Computed values

| Formula | Space group | System | measured | Theory | Remark | Result |
|---|---|---|---|---|---|---|
| zinc-blende CdS | F-43m | at 6 GPa | CdS (P63mc) at ambient pressure: static permittivity = 9.02 (300 K, for shear acoustic mode) | DFT-PBEsol | doubtful | total (electronic + ionic) dielectric constant 8.9 |
| titanium monoxide | Pm-3m | - | TiO (Fm-3m): volume = 9.89 Å³/atom (diffraction) | r²SCAN+rVV10 | - | atomic volume 11.1 Å^3/atom |
| ordered KTa0.5Nb0.5O3 | P4/mmm | - | - | DFT-PBEsol | - | atomic volume 12.7 Å^3/atom |
| ordered AlAs0.5Sb0.5 | R3m | +0.75% biaxial strain in the (0001) plane | - | PET-OMat-S (machine-learned potential) | - | softest optical mode frequency at q = 0 (negative if unstable) 59.23 cm-1 |
| BiHf2KO6 | Amm2 | - | - | MACE-MPA-0+D3(BJ) (machine-learned potential) | - | bulk modulus B 140 GPa |
| Bi2Ni3Sn2 | C2/m | +1.5% biaxial strain in the (001) plane | - | DFT-PBEsol | - | a-axis lattice constant 12.60 Å; b 4.146 Å; cell parameter along the c axis 5.388 Å; crystal density 10.27 g/cm^3; avg. NN distance rNN 2.648 Å; min. Sn–1NN distance 2.641 Å |
| PtSTe | - | ultrathin sheet | - | WC | doubtful | work function Φ 4.12 eV |
| PtRhW6 | P4/mmm | - | - | BLYP | - | calculated band gap 0.00 eV |
| Chevrel-phase LiMo6Se8 | R-3 | -4.5% biaxial strain in the (0001) plane | - | DFT-PBEsol | - | atomic volume 18.7 Å^3/atom |
| O5SnW | Pm | +1% biaxial strain in the (001) plane | - | DFT-PBEsol | - | ΔE vs. the undeformed cell 1.952 meV/atom; avg. in-plane stress (+ = tension) 2.627 GPa |
| B1 niobium monocarbide | - | -3% biaxial strain in the (111) plane | unstrained NbC (Fm-3m): zone-centre TO phonon = 17 THz (zone-centre optical mode, TO and LO not distinguished) | MEAM (force field) | without LO-TO splitting | highest phonon wavenumber at q = 0 (without LO–TO splitting) 546 cm-1 |
| Pt3Cd3Ge2 | Pmm2 | - | - | DFT-PBE | doubtful | electronic DOS in a window of about ±0.2 eV centered on the Fermi energy 0.306 states/eV per atom |
| ordered CoGe0.625Si0.375 | R3 | - | - | SevenNet-0 (machine-learned potential) | - | atomic volume 11.8 Å^3/atom |
| GaAlN2 | P3m1 | -1.5% uniaxial strain along [0001] | - | DFT (r2SCAN) | - | calculated minimum direct band gap 3.295 eV |
| SiS2-type beryllium bromide | - | -2.4% uniaxial strain along [001] | - | PET-OMat-S+D3(BJ) (machine-learned potential) | - | ΔE vs. the undeformed cell 2.130 meV/atom; axial stress under uniaxial loading (tensile positive) -1.089 GPa |
| ordered Sn1.5Si3.5C | P3m1 | - | - | DFT-PBEsol | - | formation energy per atom 0.79 eV atom⁻¹ |